Simulation summary

Q: What does PBEsol+DMFT at 600 K, paramagnetic give for popovite (Cu$_{5}$O$_{2}$(AsO$_{4}$)$_{2}$)?
A: The largest instantaneous local moment along one axis by DMFT is 0.95 μB and the paramagnet's largest lasting local moment along one axis by DMFT is 0.90 μB.

Task: estimate the PBEsol+DMFT at 600 K, paramagnetic result for pyroxene CaMnGe$_{2}$O$_{6}$.
Answer: largest instantaneous local moment along one axis by DMFT 4.86 μB, paramagnet's largest lasting local moment along one axis by DMFT 4.84 μB and gap of the paramagnet by DMFT 2.8 eV
As measured, it has a band gap of 3.44 eV (powder, diffuse reflectance).

Task: estimate the PBEsol+DMFT at 600 K, paramagnetic result for triclinic Ca5 Co3 O16 Si4 in P$\bar{1}$.
Answer: largest instantaneous local moment along one axis by DMFT 2.92 μB, paramagnet's largest lasting local moment along one axis by DMFT 2.90 μB and gap of the paramagnet by DMFT 4.78 eV

Task: estimate the PBEsol+DMFT at 600 K, paramagnetic result for pyrochlore Y$_{2}$Ru$_{2}$O$_{7}$.
Answer: largest instantaneous local moment along one axis by DMFT 2.07 μB, paramagnet's largest lasting local moment along one axis by DMFT 1.65 μB and gap of the paramagnet by DMFT 0.0 eV

Task: estimate the PBEsol+DMFT at 600 K, paramagnetic result for monoclinic Fe1 O1 in C2/c.
Answer: largest instantaneous local moment along one axis by DMFT 3.87 μB, paramagnet's largest lasting local moment along one axis by DMFT 3.85 μB and gap of the paramagnet by DMFT 2.41 eV

Task: estimate the PBEsol+DMFT at 600 K, paramagnetic result for triclinic Fe2 O7 P2 in P$\bar{1}$.
Answer: largest instantaneous local moment along one axis by DMFT 3.90 μB, paramagnet's largest lasting local moment along one axis by DMFT 3.90 μB and gap of the paramagnet by DMFT 4.4 eV

Task: estimate the r2SCAN+DMFT at 600 K, paramagnetic result for orthorhombic Cu1 F6 Sr2 in Cmce.
Answer: largest instantaneous local moment along one axis by DMFT 0.98 μB and paramagnet's largest lasting local moment along one axis by DMFT 0.94 μB

Q: What does PBEsol+DMFT at 600 K, paramagnetic give for tetragonal Ba2 Cr2 Cs1 F11 in I4/mmm?
A: The largest instantaneous local moment along one axis by DMFT is 3.01 μB and the paramagnet's largest lasting local moment along one axis by DMFT is 2.92 μB.

Task: estimate the r2SCAN+DMFT at 600 K, paramagnetic result for layered perovskite Sr2RuO4 in I4/mmm.
Answer: largest instantaneous local moment along one axis by DMFT 1.74 μB, paramagnet's largest lasting local moment along one axis by DMFT 0.89 μB and paramagnet's gap by DMFT 0.0 eV

Q: What does PBEsol+DMFT at 600 K, paramagnetic give for tetragonal Mg6 Mn1 O8 Zn1 in P4/mmm?
A: The largest instantaneous local moment along one axis by DMFT is 4.83 μB, the paramagnet's largest lasting local moment along one axis by DMFT is 4.81 μB and the gap of the paramagnet by DMFT is 2.83 eV.

Q: What does PBEsol+DMFT at 600 K, paramagnetic give for CaCoSi2O6 in C2/c?
A: The largest instantaneous local moment along one axis by DMFT is 2.90 μB and the paramagnet's largest lasting local moment along one axis by DMFT is 2.88 μB.

Task: estimate the PBEsol+DMFT at 600 K, paramagnetic result for olivine LiCoAsO4.
Answer: largest instantaneous local moment along one axis by DMFT 2.91 μB, paramagnet's largest lasting local moment along one axis by DMFT 2.89 μB and gap of the paramagnet by DMFT 3.35 eV

Task: estimate the r2SCAN+DMFT at 600 K, paramagnetic result for orthorhombic CrVO$_{4}$.
Answer: largest instantaneous local moment along one axis by DMFT 3.03 μB, paramagnet's largest lasting local moment along one axis by DMFT 2.88 μB and gap of the paramagnet by DMFT 2.33 eV
Experimentally, CrVO4 (Cmcm) has an optical gap of 2.62 eV (from a Tauc plot for direct transitions, at room temperature, by optical absorption, on a pressed polycrystalline pellet).

Q: What does PBEsol+DMFT at 600 K, paramagnetic give for monoclinic Fe1 Mo4 O15 Sr5 in C2/m?
A: The largest instantaneous local moment along one axis by DMFT is 4.74 μB, the paramagnet's largest lasting local moment along one axis by DMFT is 4.71 μB and the paramagnet's gap by DMFT is 0.0 eV.

Q: What does r2SCAN+DMFT at 600 K, paramagnetic give for monoclinic Ca2 Cr1 Nb1 O6 in P2$_{1}$/c?
A: The largest instantaneous local moment along one axis by DMFT is 3.02 μB, the paramagnet's largest lasting local moment along one axis by DMFT is 2.88 μB and the gap of the paramagnet by DMFT is 2.84 eV.

Q: What does PBEsol+DMFT at 600 K, paramagnetic give for triclinic B2 Ba2 Fe2 Mg1 O18 P4 in P1?
A: The largest instantaneous local moment along one axis by DMFT is 3.89 μB, the paramagnet's largest lasting local moment along one axis by DMFT is 3.87 μB and the gap of the paramagnet by DMFT is 3.48 eV.

Q: What does PBEsol+DMFT at 600 K, paramagnetic give for Sr3Fe2O5 in Immm?
A: The largest instantaneous local moment along one axis by DMFT is 3.86 μB, the paramagnet's largest lasting local moment along one axis by DMFT is 3.80 μB and the gap of the paramagnet by DMFT is 1.5 eV.

Q: What does PBEsol+DMFT at 600 K, paramagnetic give for triclinic Ba1 O16 V8 in P$\bar{1}$?
A: The largest instantaneous local moment along one axis by DMFT is 2.18 μB, the paramagnet's largest lasting local moment along one axis by DMFT is 1.93 μB and the gap of the paramagnet by DMFT is 0.37 eV.

Task: estimate the r2SCAN+DMFT at 600 K, paramagnetic result for trigonal Al1 Ba2 Cr2 F11 in P3$_{2}$.
Answer: largest instantaneous local moment along one axis by DMFT 3.96 μB, paramagnet's largest lasting local moment along one axis by DMFT 3.93 μB and gap of the paramagnet by DMFT 3.02 eV

Task: estimate the PBEsol+DMFT at 600 K, paramagnetic result for orthorhombic Ni1 O4 S1 in Cmcm.
Answer: largest instantaneous local moment along one axis by DMFT 1.92 μB, paramagnet's largest lasting local moment along one axis by DMFT 1.89 μB and gap of the paramagnet by DMFT 6.1 eV

Task: estimate the r2SCAN+DMFT at 600 K, paramagnetic result for spinel Ni$_{2}$GeO$_{4}$.
Answer: largest instantaneous local moment along one axis by DMFT 1.91 μB, paramagnet's largest lasting local moment along one axis by DMFT 1.88 μB and gap of the paramagnet by DMFT 4.4 eV

Q: What does r2SCAN+DMFT at 600 K, paramagnetic give for rhombohedral O6 Sc3 V1 in R$\bar{3}$?
A: The largest instantaneous local moment along one axis by DMFT is 2.14 μB, the paramagnet's largest lasting local moment along one axis by DMFT is 1.93 μB and the gap of the paramagnet by DMFT is 1.4 eV.

Q: What does PBEsol+DMFT at 600 K, paramagnetic give for pseudobrookite-type CoTi$_{2}$O$_{5}$?
A: The largest instantaneous local moment along one axis by DMFT is 2.87 μB, the paramagnet's largest lasting local moment along one axis by DMFT is 2.84 μB and the gap of the paramagnet by DMFT is 2.13 eV.

Q: What does PBEsol+DMFT at 600 K, paramagnetic give for Al2VO5 in Cmcm?
A: The largest instantaneous local moment along one axis by DMFT is 1.54 μB, the paramagnet's largest lasting local moment along one axis by DMFT is 0.99 μB and the gap of the paramagnet by DMFT is 0.45 eV.